DFT results

BaO6Rh2Sr (No. 156) was studied in SevenNet-l3i5 (machine-learned potential), where its V/N equals 14.8 Å³ per atom. Within r²SCAN, KYO2 (P63/mmc) is found to have a formation energy of -3.07 eV per atom. Within HSE, CdCu2GeS3Se (No. 8) (remark: doubtful: two programs disagree under PBEsol) is found to have a hole effective mass (harmonic mean over directions) of 0.457 m0. Within r²SCAN, layered perovskite O4RuSr2 (No. 139) is found to have a formation energy of -2.37 eV per atom. NbSn2 (No. 70) was studied in SevenNet-0 (machine-learned potential), where its V/N equals 22.8 Å³ per atom. Measurements on it find a volume of 22.12 Å³/atom (diffraction). Ba2BiO6P (No. 225) was studied in GGA-PBEsol, where its total (electronic + ionic) dielectric constant equals 49.1. Within HSE, Cl3PbRb (No. 167) is found to have a length of lattice vector a of 7.977 angstrom, a cell length c of 18.99 angstrom, a ρ of 3.798 g/cm^3, an avg. NN distance rNN of 2.962 angstrom and a shortest Pb nearest-neighbor distance of 2.879 angstrom. Na2CdPbO4 (P2/m) was studied in BEEF-vdW (remark: doubtful), where its hole effective mass (harmonic mean over directions) equals 1.995 m0. InMnGaF6 (P312) was studied in GGA-PBEsol, where its formation energy equals -2.29 eV per atom. BeHg3Se3Te (Amm2) was studied in GGA-PBEsol, where its formation energy equals -0.20 eV per atom. Ag5F2O4P (No. 38) (+3% uniaxial strain along [100]) was studied in r²SCAN, where its V/N equals 13.9 Å³ per atom. Within GGA-PBEsol, HfMoN3Zr (No. 107) is found to have a V/N of 11.1 Å³ per atom.